Calculated properties

formula, space group, system, functional, result, experiment
monoclinic indium(II) selenide, -, "atomically thin sheet, 1 layer thick", LDA, ionisation energy 5.49 eV, -
ordered Mg0.75Zn0.25O, P21/m, "substitutional N on the O site (next to 3 Mg and 3 Zn), substitution level 1/16", PBE, largest single-site spin moment (m_max) 0.388 Bohr magnetons, -
(110)-oriented chalcopyrite copper thiogallate surface, I-42d, 7.6 Å thick film, HSEsol, calculated minimum direct band gap 2.494 eV, bulk CuGaS2 (I-42d): band gap = 2.43 eV
AuCu3OS, R3m, "substitutional Se on the S site, substitution level 1/4", PBE, unit-cell edge length a 6.620 angstrom; length of lattice vector c 8.518 angstrom; average nearest-neighbor distance at the 4-coordinate dopant site 2.294 angstrom; relative variation of the volume per atom 2.121 %, -
TaSnSe2S2, Pm, -, PBE+D3(BJ), electronic density of states near the Fermi level (within about 0.2 eV) 0.390 states/eV per atom, -
TaSnTe4, P2/m, -, PBEsol, electronic density of states near the Fermi level (within about 0.2 eV) 0.464 states/eV per atom, -
ordered In2Si1.5Ge0.5O7, R-3m, -, PBE+D3(BJ), electron band mass 0.24 mₑ, -
LiGaO2, I41/amd, "(001) surface, 8.5 Å film", r²SCAN, calculated minimum direct band gap 2.651 eV, "bulk LiGaO2 (Pna21): band gap = 5.6 eV (powder, optical band gap)"